Computed values

We ran HSE06+D3(BJ) on beta-V2O5 and found that its calculated minimum direct band gap is 3.147 eV. As measured, V2O5 (Pmmn) has a smallest direct gap of 2.3 eV (powder, diffuse reflectance).